Task: estimate the rigid-ion Morse (force field) result for orthorhombic perovskite BaTiO$_3$ (+2.4% biaxial strain in the (100) plane) (remark: doubtful).
Answer: lowest optical phonon frequency at Γ (imaginary shown as negative) 184.1 1/cm

Q: What does PET-OMat-S (machine-learned potential) give for nitratine (NaNO3) (R-3c)?
A: The lowest optical phonon frequency at Γ (imaginary shown as negative) is 74.31 1/cm.

Task: estimate the MACE-MPA-0 (machine-learned potential) result for intermetallic FeCo$_2$Pd (Pmm2).
Answer: lowest optical phonon frequency at Γ (imaginary shown as negative) 82.50 1/cm

Task: estimate the PBEsol result for a sheet of ZrSnSe3Te.
Answer: lowest optical phonon frequency at Γ (imaginary shown as negative) 47.16 1/cm

Task: estimate the MACE-MPA-0 (machine-learned potential) result for BaSnNb$_2$O$_6$ (barium tin niobium oxide) (P4/mmm).
Answer: lowest optical phonon frequency at Γ (imaginary shown as negative) -36.51 1/cm

Q: What does r2SCAN give for lonsdaleite Si (-0.75% biaxial strain in the (0001) plane)?
A: The lowest optical phonon frequency at Γ (imaginary shown as negative) is 109.2 1/cm.

Q: What does PET-OMat-S (machine-learned potential) give for Li$_2$S (lithium sulfide) (Fm$\bar{3}$m)?
A: The lowest optical phonon frequency at Γ (imaginary shown as negative) is 322.9 1/cm.

Task: estimate the PET-OMat-S+D3(BJ) (machine-learned potential) result for In$_3$GaTeSe$_3$ (P3m1).
Answer: lowest optical phonon frequency at Γ (imaginary shown as negative) 21.13 1/cm

Q: What does PET-OMAD-S (machine-learned potential) give for TaNbO$_5$ (tantalum niobium oxide) (Pm)?
A: The lowest optical phonon frequency at Γ (imaginary shown as negative) is -151.7 1/cm.

Q: What does SevenNet-l3i5+D3(BJ) (machine-learned potential) give for B1 ZnO (+2% uniaxial strain along [110])?
A: The lowest optical phonon frequency at Γ (imaginary shown as negative) is 186.6 1/cm.

Q: What does PBE give for spinel CdIn2O4 (Fd-3m)?
A: The lowest optical phonon frequency at Γ (imaginary shown as negative) is 83.10 1/cm.

Q: What does PBEsol give for intermetallic PtCu (P4/mmm) (at 12 GPa)?
A: The lowest optical phonon frequency at Γ (imaginary shown as negative) is 192.7 1/cm.

Q: What does GFN1-xTB (tight binding) give for wurtzite GaAs (P63mc) (+3.6% uniaxial strain along [11-20], other dimensions held)?
A: The lowest optical phonon frequency at Γ (imaginary shown as negative) is 48.64 1/cm.

Task: estimate the PBE+D3(BJ) result for ZnAl2SnO6 (P-3m1) (+1% biaxial strain in the (0001) plane).
Answer: lowest optical phonon frequency at Γ (imaginary shown as negative) 60.33 1/cm

Task: estimate the PBE result for cubic SrSnO$_3$.
Answer: lowest optical phonon frequency at Γ (imaginary shown as negative) 56.55 1/cm

Task: estimate the PET-OMat-S (machine-learned potential) result for HfTi$_2$Ni$_2$Si$_3$ (hafnium titanium nickel silicide) (Pm).
Answer: lowest optical phonon frequency at Γ (imaginary shown as negative) 95.74 1/cm

Task: estimate the PET-OMat-S+D3(BJ) (machine-learned potential) result for an isolated sheet of InGaSSe (-1.5% biaxial strain in its plane).
Answer: lowest optical phonon frequency at Γ (imaginary shown as negative) 51.26 1/cm

Q: What does PBEsol give for Cs4CdAsP (R3m)?
A: The lowest optical phonon frequency at Γ (imaginary shown as negative) is 28.20 1/cm.

Q: What does optB88-vdW give for hcp Li (P6$_3$/mmc) (+2% uniaxial strain along [11-20], other dimensions held)?
A: The lowest optical phonon frequency at Γ (imaginary shown as negative) is 129.3 1/cm.

Q: What does LDA give for rutile SnO$_2$ (P4$_2$/mnm) (+1.5% biaxial strain in the (110) plane, other dimensions held)?
A: The lowest optical phonon frequency at Γ (imaginary shown as negative) is 72.35 1/cm.

Task: estimate the PET-OMat-S (machine-learned potential) result for FeB-type TiSi (+1% uniaxial strain along [010], other dimensions held).
Answer: lowest optical phonon frequency at Γ (imaginary shown as negative) 167.1 1/cm

Task: estimate the PBEsol result for CsSnI$_2$Br perovskite (P4/mmm) (-0.75% uniaxial strain along [100]).
Answer: lowest optical phonon frequency at Γ (imaginary shown as negative) -89.58 1/cm

Task: estimate the EAM (force field) result for intermetallic PdNi$_2$ (Immm).
Answer: lowest optical phonon frequency at Γ (imaginary shown as negative) 138.0 1/cm

Task: estimate the PBEsol result for RbCl (rubidium chloride) (Pm$\bar{3}$m) (-2.4% biaxial strain in the (110) plane).
Answer: lowest optical phonon frequency at Γ (imaginary shown as negative) 96.12 1/cm, relative permittivity ε$_r$ (electronic contribution, averaged over directions) 2.797 and orientationally averaged refractive index in the long-wavelength limit 1.672
Experiment gives unstrained RbCl (Fm-3m) an electronic permittivity of 2.2 and a refractive index of 1.46 (at 10600 nm).